Simulation summary

compound	space group	case	measured	functional	theoretical E_gap [eV]
ZnPd2Cu	Fm-3m, no. 225	-1.6% biaxial strain in the (110) plane	-	DFT-HSE06	0.00
YRhH6	R-3m, no. 166	-	-	DFT-HSE06	1.91
Ga2Al2N3P	P3m1, no. 156	+0.8% uniaxial strain along [1-100]	-	DFT-r2SCAN	0.00
CsRb2SbF6	R3, no. 146	-	-	DFT-HSE06	5.74
AlB2-type VB2	P6/mmm, no. 191	+3% uniaxial strain along [0001], other dimensions held	unstrained VB2 (P6/mmm): band gap = 0 eV (a metal, no gap)	DFT-HSE06	0.00
Cd2P2O7	C2/m, no. 12	-	-	DFT-r2SCAN	3.74
InPS3Se	P1	+1.5% uniaxial strain along [001]	-	evGW@r²SCAN	3.83
Hf3ZrTi2N6	P4/mmm, no. 123	-	-	PBEsol+DMFT	0.00
ZnAl2SeTe3	P1	-2.25% uniaxial strain along [001]	-	DFT-HSE06	2.46
ScNbO4	C2/m, no. 12	+0.8% biaxial strain in the (001) plane	ScNbO4 (P2/c): optical gap = 4.8 eV (from a fit with excitons, not a Tauc plot, at room temperature, by diffuse reflectance, on a powder)	GW (G0W0@PBEsol)	5.12
Ba2P	I4_1/amd, no. 141	on the lattice of Sr2P	-	DFT-HSE06	0.00
Li2Ba2ZrSe5	C2/m	-	-	DFT-HSE06	1.43